Calculated properties

monoclinic CuGe<sub>2</sub>P<sub>3</sub> in Cc by HSE06 -> computed minimum direct band gap 1.09 eV, computed fundamental gap including spin–orbit effects 0.64 eV; vs measured: CuGe2P3 (E1, F-43m): optical gap 0.9 eV (powder, 300 K, diffuse reflection); CuGe2P3 (phase not stated): band gap 0.9 eV (298 K)
monoclinic ZnAl<sub>2</sub>Se<sub>2</sub>S<sub>2</sub> in Pm by HSE06 -> computed minimum direct band gap 3.00 eV, computed fundamental gap including spin–orbit effects 3.01 eV
monoclinic Cs<sub>2</sub>Se<sub>2</sub>O<sub>5</sub> in Cm by HSE06 -> computed minimum direct band gap 5.12 eV, computed fundamental gap including spin–orbit effects 4.92 eV
cubic AlP by HSE06 -> computed minimum direct band gap 4.15 eV, computed fundamental gap including spin–orbit effects 2.27 eV; vs measured: smallest direct gap 3.62 eV (experimental value from Madelung's handbook), band gap 2.45 eV (300 K)
monoclinic RbNdSiSe<sub>4</sub> in P2<sub>1</sub>/m by HSE06 (remark: 4f levels left out) -> computed minimum direct band gap 2.93 eV
rhombohedral Rb<sub>2</sub>RhTe<sub>3</sub>O<sub>12</sub> in R-3m by HSE06 -> computed minimum direct band gap 1.83 eV
orthorhombic SrZrSe<sub>3</sub> (strontium zirconium selenide) in Pnma by GW (G0W0@r2SCAN) -> computed minimum direct band gap 1.07 eV, Z<sub>VBM</sub> 0.76, spectral weight of the quasiparticle peak at the CBM 0.76, computed fundamental gap including spin–orbit effects 1.03 eV, computed min. direct gap (incl. SOC) 1.03 eV
SrMnSn in P4/nmm by HSE06 -> computed minimum direct band gap 0.20 eV
rhombohedral Zn<sub>4</sub>TeSe<sub>3</sub> in R3m by GW (G0W0@r2SCAN) -> computed minimum direct band gap 1.82 eV, Z<sub>VBM</sub> 0.79, spectral weight of the quasiparticle peak at the CBM 0.81, computed fundamental gap including spin–orbit effects 1.55 eV, computed min. direct gap (incl. SOC) 1.55 eV
FrTiCl3 in C2/m by HSE06 -> computed minimum direct band gap 2.35 eV, computed fundamental gap including spin–orbit effects 2.32 eV
Cs2PuO2Cl4 in C2/m by HSE06 -> computed minimum direct band gap 2.83 eV
orthorhombic MnSiN<sub>2</sub> in Pna2<sub>1</sub> by GW (G0W0@r2SCAN) -> computed minimum direct band gap 4.07 eV, computed fundamental gap including spin–orbit effects 3.81 eV, Z<sub>VBM</sub> 0.73, spectral weight of the quasiparticle peak at the CBM 0.73; vs measured: band gap 3.5 eV (powder, diffuse reflectance)
triclinic C<sub>18</sub>H<sub>18</sub>N<sub>2</sub> in P-1 by HSE06 -> computed minimum direct band gap 3.51 eV, computed fundamental gap including spin–orbit effects 3.44 eV
tetragonal La<sub>2</sub>Mo<sub>2</sub>O<sub>7</sub> (lanthanum molybdenum oxide) in I4<sub>1</sub>/a by HSE06 -> computed minimum direct band gap 1.35 eV
monoclinic SrYCuTe3 in P2_1/m, no. 11 by HSE06 -> computed minimum direct band gap 1.03 eV, computed fundamental gap including spin–orbit effects 0.89 eV, computed min. direct gap (incl. SOC) 0.89 eV
monoclinic RbPuO<sub>4</sub> (rubidium plutonium oxide) in P2<sub>1</sub>/c by r2SCAN+U -> computed minimum direct band gap 1.95 eV, computed fundamental gap including spin–orbit effects 1.12 eV